Calculated properties

[DFT (LDA)] Cd2Si2P3As [C2]: mean atomic volume = 21 Å3/atom
[DFT-PBEsol] CuAu-type NbIr: mean atomic volume = 16 Å3/atom [experiment: volume = 15.66 Å³/atom (diffraction)]
[MACE-MPA-0 (machine-learned potential)] LiBeP [P6_3/mmc, #194]: mean atomic volume = 11 Å3/atom [experiment: LiBeP (P4/nmm): volume = 13.15 Å³/atom (diffraction)]
[HISS] Cd3ZnSeTe3 [R3m]: mean atomic volume = 32 Å3/atom
[hybrid DFT (HSE06)] LuSb2O4Cl [P4/mmm]: mean atomic volume = 15 Å3/atom
[rVV10] CuH2N [P-42_1m, #113]: mean atomic volume = 8 Å3/atom
[DFT-PBEsol] scandium monosulfide [P-6m2, #187]: mean atomic volume = 17 Å3/atom [experiment: ScS (Fm-3m): volume = 17.23 Å³/atom (diffraction)]
[PET-OMat-S (machine-learned potential)] CsRbZn2Sb2 [P-3m1]: mean atomic volume = 36 Å3/atom
[PET-OMat-S (machine-learned potential)] LuZnNO [P4/mmm, #123]: mean atomic volume = 12 Å3/atom
[r²SCAN+rVV10] AgPbBr3 [Pm], +1.2% biaxial strain in the (001) plane: mean atomic volume = 35 Å3/atom
[rVV10] SrCaCdI6 [P312, #149]: mean atomic volume = 41 Å3/atom
[PET-MAD-S 1.6+D3(BJ) (machine-learned potential)] cinnabar-type cadmium telluride, +0.5% uniaxial strain along [1-100]: mean atomic volume = 31 Å3/atom [experiment: unstrained CdTe (F-43m): volume = 34.01 Å³/atom (diffraction)]